La$_{3}$Hf$_{2}$O$_{4}$N$_{3}$ (space group #44); r2SCAN; band-gap shift per unit pressure: -15.1 meV/GPa; computed change in band gap per unit volumetric strain: 2.27 eV; computed logarithmic volume derivative of the minimum direct bandgap: 2.27 eV; bulk modulus −V(∂P/∂V): 151 GPa
Bi$_{4}$As$_{2}$S$_{3}$ (space group #164); r²SCAN+rVV10; band-gap shift per unit pressure: -6.2 meV/GPa; computed change in band gap per unit volumetric strain: 0.25 eV; computed logarithmic volume derivative of the minimum direct bandgap: 4.65 eV; bulk modulus −V(∂P/∂V): 40.0 GPa
Na$_{3}$Y(BO$_{3}$)$_{2}$ (space group #14); r2SCAN; band-gap shift per unit pressure: 116 meV/GPa; computed change in band gap per unit volumetric strain: -7.08 eV; computed logarithmic volume derivative of the minimum direct bandgap: -7.08 eV; bulk modulus −V(∂P/∂V): 60.9 GPa
Cs$_{2}$TiF$_{6}$ (cesium hexafluorotitanate(IV)) (space group #164); r2SCAN; band-gap shift per unit pressure: 19.8 meV/GPa; computed change in band gap per unit volumetric strain: -0.49 eV; computed logarithmic volume derivative of the minimum direct bandgap: -0.48 eV; bulk modulus −V(∂P/∂V): 24.9 GPa
CuAl$_{2}$Si$_{2}$O$_{7}$F$_{2}$ (space group #62); r2SCAN; band-gap shift per unit pressure: 6.8 meV/GPa; computed change in band gap per unit volumetric strain: -0.93 eV; computed logarithmic volume derivative of the minimum direct bandgap: -0.98 eV; d ln μ/d ln V of the magnetic moment μ: 0.00; bulk modulus −V(∂P/∂V): 137 GPa
BaMnGaF7 (space group C2/c); r²SCAN+U; band-gap shift per unit pressure: -2.1 meV/GPa; computed change in band gap per unit volumetric strain: 0.15 eV; computed logarithmic volume derivative of the minimum direct bandgap: 0.21 eV; d ln μ/d ln V of the magnetic moment μ: 0.02; bulk modulus −V(∂P/∂V): 70.7 GPa
SrAl$_{2}$Sb$_{2}$O$_{7}$ (space group #155); r2SCAN; band-gap shift per unit pressure: -45.0 meV/GPa; computed change in band gap per unit volumetric strain: 2.84 eV; computed logarithmic volume derivative of the minimum direct bandgap: 1.34 eV; bulk modulus −V(∂P/∂V): 63.2 GPa
SnGe$_{2}$Te$_{2}$Se (space group #36); r²SCAN+rVV10; band-gap shift per unit pressure: -212 meV/GPa; computed change in band gap per unit volumetric strain: 3.13 eV; computed logarithmic volume derivative of the minimum direct bandgap: 2.43 eV; bulk modulus −V(∂P/∂V): 14.7 GPa
cesium erbium bromide (Cs$_{3}$Er$_{2}$Br$_{9}$) (space group #167); r²SCAN+rVV10 (remark: 4f levels left out); band-gap shift per unit pressure: -116 meV/GPa; computed change in band gap per unit volumetric strain: 1.90 eV; computed logarithmic volume derivative of the minimum direct bandgap: 1.90 eV; bulk modulus −V(∂P/∂V): 16.4 GPa
K6MgO4 (space group P63mc); r2SCAN; band-gap shift per unit pressure: 88.0 meV/GPa; computed change in band gap per unit volumetric strain: -3.44 eV; computed logarithmic volume derivative of the minimum direct bandgap: -3.44 eV; bulk modulus −V(∂P/∂V): 39.1 GPa
(NH$_{4}$)$_{4}$P$_{4}$S$_{8}$·2H$_{2}$O (space group #55); r²SCAN+rVV10; band-gap shift per unit pressure: -36.5 meV/GPa; computed change in band gap per unit volumetric strain: 0.66 eV; computed logarithmic volume derivative of the minimum direct bandgap: 0.17 eV; bulk modulus −V(∂P/∂V): 18.0 GPa
FePO$_{4}$ (ferric orthophosphate) (space group #181); r²SCAN+U; band-gap shift per unit pressure: 44.6 meV/GPa; computed change in band gap per unit volumetric strain: -4.61 eV; computed logarithmic volume derivative of the minimum direct bandgap: -4.30 eV; d ln μ/d ln V of the magnetic moment μ: 0.03; bulk modulus −V(∂P/∂V): 103 GPa; vs lab value: FePO4 (P3121): bulk modulus 24.2 GPa (high-pressure neutron powder diffraction)
calcium silver palladium fluoride (CaAgPdF$_{6}$) (space group #15); r2SCAN; band-gap shift per unit pressure: -77.3 meV/GPa; computed change in band gap per unit volumetric strain: 2.55 eV; computed logarithmic volume derivative of the minimum direct bandgap: 2.51 eV; d ln μ/d ln V of the magnetic moment μ: -0.30; bulk modulus −V(∂P/∂V): 33.0 GPa
lanthanum manganese oxide (La$_{2}$MnO$_{5}$) (space group #14); r²SCAN+U; band-gap shift per unit pressure: -4.0 meV/GPa; computed change in band gap per unit volumetric strain: 0.50 eV; computed logarithmic volume derivative of the minimum direct bandgap: 0.50 eV; d ln μ/d ln V of the magnetic moment μ: 0.32; bulk modulus −V(∂P/∂V): 128 GPa
Na$_{2}$CuSi$_{4}$O$_{10}$ (space group #2); r2SCAN; band-gap shift per unit pressure: 8.6 meV/GPa; computed change in band gap per unit volumetric strain: -0.41 eV; computed logarithmic volume derivative of the minimum direct bandgap: -0.20 eV; d ln μ/d ln V of the magnetic moment μ: 0.01; bulk modulus −V(∂P/∂V): 47.5 GPa
sodium thallium iron bromide (NaTlFe$_{2}$Br$_{8}$) (space group #12); r²SCAN+U+rVV10; band-gap shift per unit pressure: -136 meV/GPa; computed change in band gap per unit volumetric strain: 1.60 eV; computed logarithmic volume derivative of the minimum direct bandgap: 1.29 eV; d ln μ/d ln V of the magnetic moment μ: 0.03; bulk modulus −V(∂P/∂V): 11.8 GPa
CuSc$_{2}$B$_{4}$O$_{10}$ (space group #14); r2SCAN; band-gap shift per unit pressure: -9.4 meV/GPa; computed change in band gap per unit volumetric strain: 1.87 eV; computed logarithmic volume derivative of the minimum direct bandgap: 1.82 eV; d ln μ/d ln V of the magnetic moment μ: 0.07; bulk modulus −V(∂P/∂V): 200 GPa
RhPSe (space group #198); r2SCAN; band-gap shift per unit pressure: 20.7 meV/GPa; computed change in band gap per unit volumetric strain: -3.29 eV; computed logarithmic volume derivative of the minimum direct bandgap: -2.03 eV; bulk modulus −V(∂P/∂V): 159 GPa
Ni$_{2}$GaSeS$_{2}$ (space group #1); r2SCAN; band-gap shift per unit pressure: -22.3 meV/GPa; computed change in band gap per unit volumetric strain: 1.59 eV; computed logarithmic volume derivative of the minimum direct bandgap: 0.83 eV; d ln μ/d ln V of the magnetic moment μ: 0.99; bulk modulus −V(∂P/∂V): 71.3 GPa
titanium tin oxide (TiSnO$_{4}$) (space group #109); r2SCAN; band-gap shift per unit pressure: 9.5 meV/GPa; computed change in band gap per unit volumetric strain: -2.04 eV; computed logarithmic volume derivative of the minimum direct bandgap: -2.04 eV; bulk modulus −V(∂P/∂V): 215 GPa
nickel hafnium fluoride (NiHfF$_{6}$) (space group #225); r²SCAN+U; band-gap shift per unit pressure: 19.0 meV/GPa; computed change in band gap per unit volumetric strain: -1.80 eV; computed logarithmic volume derivative of the minimum direct bandgap: -1.81 eV; d ln μ/d ln V of the magnetic moment μ: -0.02; bulk modulus −V(∂P/∂V): 94.5 GPa
Sr$_{2}$NiSbO$_{6}$ (space group #87); r²SCAN+U; band-gap shift per unit pressure: -17.6 meV/GPa; computed change in band gap per unit volumetric strain: 2.48 eV; computed logarithmic volume derivative of the minimum direct bandgap: -2.53 eV; d ln μ/d ln V of the magnetic moment μ: 2.23; bulk modulus −V(∂P/∂V): 141 GPa
Y2MgVO6 (space group P21/c); r²SCAN+U; band-gap shift per unit pressure: -2.2 meV/GPa; computed change in band gap per unit volumetric strain: 0.39 eV; computed logarithmic volume derivative of the minimum direct bandgap: 0.29 eV; d ln μ/d ln V of the magnetic moment μ: 0.40; bulk modulus −V(∂P/∂V): 180 GPa
cesium thallium chloride (Cs$_{2}$TlCl$_{5}$) (space group #62); r²SCAN+rVV10; band-gap shift per unit pressure: 18.7 meV/GPa; computed change in band gap per unit volumetric strain: -0.36 eV; computed logarithmic volume derivative of the minimum direct bandgap: -0.47 eV; bulk modulus −V(∂P/∂V): 19.3 GPa
Sr$_{2}$Ca$_{2}$As$_{2}$O (space group #139); r²SCAN+rVV10; band-gap shift per unit pressure: -26.0 meV/GPa; computed change in band gap per unit volumetric strain: 1.53 eV; computed logarithmic volume derivative of the minimum direct bandgap: 1.86 eV; bulk modulus −V(∂P/∂V): 58.9 GPa
CoSnTeO$_{6}$ (space group #163); r²SCAN+U; band-gap shift per unit pressure: 3.0 meV/GPa; computed change in band gap per unit volumetric strain: -0.39 eV; computed logarithmic volume derivative of the minimum direct bandgap: 0.48 eV; d ln μ/d ln V of the magnetic moment μ: 0.01; bulk modulus −V(∂P/∂V): 130 GPa
CaSb$_{2}$S$_{4}$ (space group #5); r²SCAN+rVV10; band-gap shift per unit pressure: -73.2 meV/GPa; computed change in band gap per unit volumetric strain: 2.09 eV; computed logarithmic volume derivative of the minimum direct bandgap: 2.10 eV; bulk modulus −V(∂P/∂V): 28.6 GPa
La$_{2}$GaSbO$_{7}$ (space group #74); r2SCAN; band-gap shift per unit pressure: 47.7 meV/GPa; computed change in band gap per unit volumetric strain: -8.21 eV; computed logarithmic volume derivative of the minimum direct bandgap: -7.92 eV; bulk modulus −V(∂P/∂V): 172 GPa
zirconium vanadium fluoride (ZrVF$_{6}$) (space group #225); r²SCAN+U; band-gap shift per unit pressure: -47.7 meV/GPa; computed change in band gap per unit volumetric strain: 3.90 eV; computed logarithmic volume derivative of the minimum direct bandgap: 3.51 eV; d ln μ/d ln V of the magnetic moment μ: 0.10; bulk modulus −V(∂P/∂V): 81.8 GPa
RbS$_{2}$IO$_{8}$ (space group #12); r2SCAN; band-gap shift per unit pressure: -10.6 meV/GPa; computed change in band gap per unit volumetric strain: 0.11 eV; computed logarithmic volume derivative of the minimum direct bandgap: 0.33 eV; bulk modulus −V(∂P/∂V): 9.9 GPa
Mg(AsF$_{6}$)$_{2}$ (magnesium hexafluoroarsenate) (space group #2); r²SCAN+rVV10; band-gap shift per unit pressure: 39.4 meV/GPa; computed change in band gap per unit volumetric strain: -0.99 eV; computed logarithmic volume derivative of the minimum direct bandgap: -0.99 eV; bulk modulus −V(∂P/∂V): 25.0 GPa
barium gallium tin oxide (Ba$_{3}$Ga$_{2}$SnO$_{8}$) (space group #164); r2SCAN; band-gap shift per unit pressure: 68.9 meV/GPa; computed change in band gap per unit volumetric strain: -7.24 eV; computed logarithmic volume derivative of the minimum direct bandgap: -6.77 eV; bulk modulus −V(∂P/∂V): 105 GPa